| compound | space group | system | functional | remark | highest zone-center phonon frequency [cm-1] | measured |
|---|---|---|---|---|---|---|
| ZnRuHf$_2$ | Fm$\bar{3}$m, #225 | - | SevenNet-l3i5 (machine-learned potential) | without LO-TO splitting | 106 | - |
| InCuS$_2$ | R3m, #160 | - | DFT-PBEsol | without LO-TO splitting | 332 | InCuS2 (I-42d): highest zone-centre phonon 328 cm⁻¹ (infrared spectroscopy) |
| fluorite-type NiSi$_2$ | - | +1% uniaxial strain along [110] | DFT-HSE06 | without LO-TO splitting | 346 | - |
| As$_4$S$_5$ | P2$_1$/m, #11 | - | MACE-MPA-0+D3(BJ) (machine-learned potential) | without LO-TO splitting | 363 | - |
| Fe$_3$Ti$_2$P$_2$ | R3m, #160 | - | DFT-r2SCAN | without LO-TO splitting | 380 | - |
| AlTi$_4$N$_2$S | P$\bar{6}$m2, #187 | - | DFT-PBEsol | without LO-TO splitting | 598 | - |
| InIrZrMg | F$\bar{4}$3m, #216 | +1.5% uniaxial strain along [110] | DFT-r2SCAN | without LO-TO splitting | 297 | - |
| SrAg$_2$SiTe$_4$ | I222 | - | optB88-vdW | without LO-TO splitting | 332 | - |